SnSi₂C₃ (P3m1) by PBEsol => calculated largest gap near EF 0.642 eV, calculated energy gap between occupied and unoccupied states 0.642 eV
GaAl₂N₃ (P3m1), C atom occupying a N lattice site (site 2 of 6), with 16.7% carbon by r2SCAN => calculated largest gap near EF 1.823 eV, calculated energy gap between occupied and unoccupied states 0.000 eV [measured: GaAl2N3 (alloy, P63mc): band gap 4.87 eV (film, optical transmittance and reflectance)]
rutile-type NiF₂ by PBE0 => calculated largest gap near EF 6.782 eV, calculated energy gap between occupied and unoccupied states 6.782 eV, highest spin magnetic moment among all atomic sites 1.752 μB [measured: band gap 9.0 eV, ordered moment 1.99 μB (for Ni, at a low temperature)]
SrMg2As2 (P-3m1), neutral As vacancy, under -3% of biaxial strain in the (0001) plane (on the ordered crystal's own axes), 30-atom cell by LDA => calculated largest gap near EF 1.239 eV, calculated energy gap between occupied and unoccupied states 0.000 eV